First-principles data

PBEsol+SOC gives GdGa3O6 (R3) (-2.4% uniaxial strain along [0001]) a maximum spin magnetic moment on a single atom of 6.738 μB and a largest single-atom μ_orb (magnitude) of 0.017 μB.
DD-r2SCANH predicts that InSnCrF6 (P3) has a maximum spin magnetic moment on a single atom of 2.902 μB.
r2SCAN+D3(BJ)-ATM gives VZn3 (Fm-3m) (remark: doubtful: differences from other cells or methods may come from unequal k-meshes, smearings or other settings) a maximum spin magnetic moment on a single atom of 2.280 μB.
HSE06 gives Mn2CoAl (F-43m) (+0.5% [001] uniaxial strain) a maximum spin magnetic moment on a single atom of 3.752 μB, an energy difference ΔE with respect to the unstrained lattice of 0.087 meV/atom and a uniaxial stress σ (positive in tension) of 0.515 GPa.
r2SCAN+rVV10 gives Rb2MnI4 (I4/mmm) ((001) biaxial strain, ε = -0.75%) a maximum spin magnetic moment on a single atom of 4.582 μB.
HSE12 predicts that rhombohedral LaFeO3 (R-3c) (under uniaxial strain of -3% in the [0001] direction, other dimensions fixed) has a maximum spin magnetic moment on a single atom of 4.221 μB. Experiment gives unstrained LaFeO3 (orthorhombic perovskite, Pnma) an ordered moment of 3.9 μB (for Fe).
DD-RSH-CAM gives LiNiBr4 (I-4) a maximum spin magnetic moment on a single atom of 2.131 μB.
LDA+U gives PdNiBr6 (R-3) (remark: not the ground state) a maximum spin magnetic moment on a single atom of 1.540 μB.
PBEsol+SOC gives CaRuO4 (I41/a) ((001) biaxial strain, ε = +1%) a maximum spin magnetic moment on a single atom of 0.967 μB and a largest single-atom μ_orb (magnitude) of 0.052 μB.
HSE06 predicts that Ga2FeAsS3 (Cm) (lattice parameters set to Ga2AlAsS3 values) has a maximum spin magnetic moment on a single atom of 3.836 μB.
HSEsol gives SrRuTeO6 (P312) a maximum spin magnetic moment on a single atom of 1.561 μB.
r2SCAN gives SrPbFeTaO6 (F-43m) (remark: not the ground state) a maximum spin magnetic moment on a single atom of 4.083 μB.
PBEsol+U predicts that CdLa2VO6 (R-3) (lattice parameters set to MgLa2VO6 values) has a maximum spin magnetic moment on a single atom of 0.934 μB.
optB88-vdW gives RuAlCl6 (R-3m) (+2% [0001] uniaxial strain) (remark: not the ground state) a maximum spin magnetic moment on a single atom of 0.764 μB.
r2SCAN gives NiWO4 (P2/c) (+1.5% biaxial strain in the (100) plane) (remark: not the ground state) a maximum spin magnetic moment on a single atom of 1.682 μB, an energy difference ΔE with respect to the unstrained lattice of 4.314 meV/atom and an average in-plane stress (tensile positive) of 4.328 GPa. Experimentally, unstrained NiWO4 (P2/c) has an ordered moment of 2.25 μB (single crystal, for Ni, single-crystal neutron diffraction).
rVV10 predicts that PbMn2I6 (C2/m) has a maximum spin magnetic moment on a single atom of 4.531 μB.
PBEsol+SOC gives Ba2LaRuO6 (P-1) (under 16 GPa pressure) (remark: not the ground state) a maximum spin magnetic moment on a single atom of 1.869 μB and a largest single-atom μ_orb (magnitude) of 0.033 μB. In the lab, Ba2LaRuO6 (P-1) at ambient pressure shows an ordered moment of 1.96 μB (powder, for Ru, neutron diffraction).
TASK gives NaLi2MoF6 (R-3) (+1.5% [0001] uniaxial strain) a maximum spin magnetic moment on a single atom of 2.714 μB.
r2SCAN gives Ti4NbCo (P4/mmm) (shear strain of +2.25% between the [001] and [100] directions) (remark: doubtful: two programs disagree under PBEsol) a maximum spin magnetic moment on a single atom of 1.188 μB.
r2SCAN predicts that Zn5NiO6 (C2/m) (+3% shear strain between [100] and [010]) has a maximum spin magnetic moment on a single atom of 1.659 μB, an energy difference ΔE with respect to the unstrained lattice of 2.184 meV/atom and a shear stress of 2.427 GPa.
PBEsol+U predicts that CaFeOS (P21) ((100) biaxial strain, ε = +2.4%) has a maximum spin magnetic moment on a single atom of 3.691 μB.
HSE06 gives KCoO2 (P4/nmm) ((001) biaxial strain, ε = -1%) (remark: not the ground state) a maximum spin magnetic moment on a single atom of 2.930 μB, an energy difference ΔE with respect to the unstrained lattice of 1.723 meV/atom and an average in-plane stress (tensile positive) of -1.932 GPa.
PBEsol+SOC predicts that K2VCl3F (Immm) (remark: not the ground state) has a maximum spin magnetic moment on a single atom of 2.609 μB and a largest single-atom μ_orb (magnitude) of 0.050 μB.
r2SCAN predicts that Mg3Sc4Ir (P4/mmm) (remark: doubtful) has a maximum spin magnetic moment on a single atom of 0.305 μB.
HSE03 predicts that TiMnTe4 (P-3m1) (shear strain of +2.25% between the [11-20] and [0001] directions) has a maximum spin magnetic moment on a single atom of 3.956 μB.
r2SCAN+rVV10 gives CoF3 (R-3c) a maximum spin magnetic moment on a single atom of 3.234 μB. Measurements on CoF3 (R-3c) find an ordered moment of 4.4 μB (rhombohedral VF3 type, for Co, neutron diffraction).
r2SCAN gives MoHgInF6 (P312) (lattice parameters set to MoZnInF6 values) a maximum spin magnetic moment on a single atom of 1.960 μB.
OFR2 gives Cs2KCuF6 double perovskite a maximum spin magnetic moment on a single atom of 1.089 μB.
r2SCAN gives BaCo2F6 (P-31m) (+0.8% uniaxial strain along [11-20]) a maximum spin magnetic moment on a single atom of 2.700 μB, an energy difference ΔE with respect to the unstrained lattice of 0.121 meV/atom and a uniaxial stress σ (positive in tension) of 0.310 GPa.
r2SCAN+D3(BJ)-ATM gives La6IrO12 (R-3) (+0.8% [0001] uniaxial strain) a maximum spin magnetic moment on a single atom of 1.398 μB, an energy difference ΔE with respect to the unstrained lattice of 0.499 meV/atom and a uniaxial stress σ (positive in tension) of 1.242 GPa.
r2SCAN gives Fe2As2O7 (C2/m) (lattice parameters set to Fe2P2O7 values) a maximum spin magnetic moment on a single atom of 3.510 μB.
vdW-DF-cx gives ilmenite-type MnNiO3 (R-3) (-3% biaxial strain in the (0001) plane) a maximum spin magnetic moment on a single atom of 2.325 μB. When unstrained MnNiO3 (R-3) is measured, the ordered moment is 2.2 μB (for Mn, neutron diffraction).